PBE+D3(BJ) predicts that CuPt-ordered InGaSb<sub>2</sub> (-1.6% biaxial strain in the (0001) plane) has a theoretical band gap of 0.0 eV. When unstrained Ga0.5In0.5Sb (alloy, F-43m) is measured, the band gap is 0.43 eV.

HSE06@PBE predicts that MgSnO<sub>2</sub> (space group #129) has a theoretical smallest direct gap of 2.389 eV.

PBE predicts that Ta<sub>4</sub>WTiC<sub>6</sub> (space group #156) has a lattice constant a of 3.139 Å, a lattice constant c of 15.36 Å, a density of 13.03 g/cm³ and a mean distance to the nearest neighbour of 2.211 Å.

PBEsol gives TiSi<sub>3</sub>O<sub>8</sub> (space group #156) (remark: doubtful) an electron effective mass of 4.39 m_e.

PBE predicts that alpha-NaMnO2 (space group C2/m) (remark: not the ground state) has a density of 4.018 g/cm³, a mean distance to the nearest neighbour of 2.045 Å, a lattice constant a of 5.873 Å, a lattice constant b of 2.875 Å, a lattice constant c of 5.919 Å and a β of the conventional cell of 114.6 °. In experiments on NaMnO2 (C2/m), a = 5.663, b = 2.86, c = 5.804 Å (X-ray powder diffraction, on the paper's own axes). In experiments on NaMnO2 (β, Pmmn), the density is 4.2 g/cm³.

r²SCAN gives Hf2Zr2C3N (space group R-3m) (+2.4% biaxial strain in the (0001) plane, other dimensions held) a density of states within about 0.2 eV of the Fermi level of 0.154 states/eV per atom.

r2SCAN+D3(BJ) predicts that GeSi<sub>3</sub>O<sub>8</sub> (space group #12) has a lowest optical phonon at the zone centre (negative if imaginary) of 213.0 cm⁻¹, a mean electronic relative permittivity of 3.417 and a long-wavelength refractive index (mean over directions) of 1.848.

RPBE predicts that zinc-blende GaAs (space group #216) (-3% uniaxial strain along [001]) has a theoretical band gap of 0.0 eV. Measurements on unstrained GaAs (F-43m) find a band gap of 1.43 eV (bulk).

HSE06@PBE predicts that SnZr<sub>3</sub>SSe<sub>7</sub> (space group #156) has a theoretical smallest direct gap of 1.719 eV.

PBE gives Pd<sub>2</sub>Au<sub>3</sub>In<sub>2</sub>Ge<sub>3</sub> (space group #10) (on the lattice of Pd2Au3In2Sn3) a density of states within about 0.2 eV of the Fermi level of 0.367 states/eV per atom.

PBE+D3(BJ) predicts that Se (space group #152) has a lattice constant a of 4.066 Å, a lattice constant c of 5.131 Å, a density of 5.356 g/cm³, a mean distance to the nearest neighbour of 2.441 Å, a shortest distance from Se to its first shell of neighbours of 2.441 Å and a longest distance from Se to its first shell of neighbours of 2.441 Å. Experimentally, Se (P3121) has a = 4.364, c = 4.959 Å (grey, hexagonal (A8), 293 K) and a density of 4.79 g/cm³ (metallic, 298 K).

PBE gives MnNiP (space group #189) (-1.6% biaxial strain in the (11-20) plane) a magnetic moment of 0.8 μB/atom.